According to HSE03, CoGaRuTa [P4/nmm] has a theoretical electronic band gap of 0.0 eV.
At the PET-OMat-S (machine-learned potential) level, NbO4V [C2/c] shows an energy relative to the P-421m phase of 69.41 meV/atom.
According to hybrid DFT (HSE06), CaO3Sn [R-3] (-4.5% biaxial strain in the (0001) plane) has a volume per atom of 13 A^3/atom. In experiments on unstrained CaO3Sn (R-3), the volume is 13.29 Å³/atom (diffraction).
At the optB88-vdW level, Ba2Ge4NiPtRu2 [P-4m2] (+0.75% biaxial strain in the (001) plane) shows a density of states within about 0.2 eV of the Fermi energy of 0.379 states/eV per atom.
According to AM05, MnRh2S4 [Fd-3m] has a CBM effective mass of 0.37 m0.
At the DFT (PBEsol) level, GaMgNiO4 [Imma] (remark: doubtful: two programs disagree under PBEsol) shows a max. atomic spin moment ms of 0.727 μB.
At the BEEF-vdW level, CoGe2 [Cmce] (+2% uniaxial strain along [100]) shows a density of states within about 0.4 eV of the Fermi energy of 0.462 states/eV per atom.
According to DFT (PBEsol), CaGa2GeO6 [R-3] has an elastic stiffness coefficient c33 of 159.3 GPa, an elastic stiffness coefficient c44 of 38.46 GPa, a VRH Poisson's ratio of 0.273, a longitudinal wave velocity of the polycrystalline aggregate of 6.575 km/s, a transverse elastic wave velocity in the polycrystal of 3.674 km/s and a ΘD (elastic) of 531.6 K.
According to r²SCAN+D3(BJ), C3Te2 [Cmce] (at 4 GPa) has a density of states within about 0.4 eV of the Fermi energy of 0.398 states/eV per atom.
At the hybrid DFT (HSE06) level, AsC2Ti3 [P63/mmc] (-2% biaxial strain in the (10-10) plane) shows a density of states within about 0.4 eV of the Fermi energy of 0.313 states/eV per atom, an E(ε) − E(0) of 9.266 meV/atom and a mean in-plane stress σ∥ (positive = tensile) of -7.371 GPa.
According to PBEsol+D3, AsAu2PSr2 [P-6m2] (+2.4% uniaxial strain along [11-20]) has an E(ε) − E(0) of 5.208 meV/atom and a stress along the uniaxial loading direction (positive for tension) of 3.047 GPa.
According to hybrid DFT (HSE06), BaCa3Au6Cu2 [R3m] has a formation energy per atom of -0.5 eV per atom.
At the SCAN level, Bi2Ru [Fm-3m] shows a volume per atom of 24 A^3/atom.
According to MS-PBEl, Ni4SbSn [P4mm] (+1.5% shear strain between [001] and [110]) has a density of states within about 0.2 eV of the Fermi energy of 0.674 states/eV per atom.
According to r²SCAN+SOC, ZrCrSi4C6 [Pmm2] (-3% uniaxial strain along [001]) has a net spin moment of 0.2 μB/atom.
According to rSCAN, Mo4TaW5 [P4/mmm] (-1.5% biaxial strain in the (001) plane) has a reflectivity at 589 nm of 59.10 %, a refractive index n (λ = 589 nm) of 3.575, an absorption index k at 589 nm of 3.746, a refractive index n (λ = 193 nm) of 1.247 and an absorption index k at 193 nm of 3.491.